DFT results

* LaCoSi(100) slab (P4/nmm), 10.1-Å-thick slab: vdW-DF-C09 work function Φ 2.73 eV [experimental value: LaCoSi (P4/nmm): work function = 2.7 eV]
* Ag2Cu3Al5(010) slab (C2/m), 8.3-Å-thick slab: GGA-PBEsol work function Φ 4.72 eV
* hcp manganese(0001) slab, 8.0-Å-thick slab: LDA (remark: doubtful) work function Φ 5.06 eV [experimental value: Mn (I-43m): work function = 3.8 eV (photoelectric)]
* β-nickel monoaluminide(110) slab, 12.3-Å-thick slab: revPBE work function Φ 4.51 eV [experimental value: work function = 4.81 eV (CsCl structure (B2), (110) face, photoemission low-energy cutoff)]
* titanium (Ti), (0001) thin film, ~9 Å thick, outermost Ti replaced by Nb: GGA-PBE work function Φ 4.82 eV
* orthorhombic PtSi (Pnma), (010) surface, 9.1 Å film: GGA-PBEsol work function Φ 4.97 eV [experimental value: PtSi (Pnma): work function = 5.4 eV (approximate mid-value of reported values)]
* Al2PbGeI2 (P3m1), free-standing 2D crystal, 1-layer slab: PBE+D3 (remark: doubtful) work function Φ 3.82 eV
* PtCoO2 delafossite(11-20) slab, 8.4-Å-thick slab: GGA-PBEsol work function Φ 4.73 eV
* NiPt(10-10) slab (R-3m), 6.3-Å-thick slab: GGA-PBE work function Φ 5.31 eV
* tantalum nitride (TaN), (10-10) thin film, thickness ≈ 8 Å: HSE06 (remark: doubtful: this k-mesh is coarse for a metal) work function Φ 3.92 eV
* 3R-tantalum disulfide (R3m), free-standing 2D crystal, 2-layer-thick film: rev-vdW-DF2 work function Φ 6.16 eV [experimental value: TaS2 (P63/mmc): work function = 5.6 eV]
* MgCuSn(110) slab (F-43m), 6.6-Å-thick slab: LDA work function Φ 4.41 eV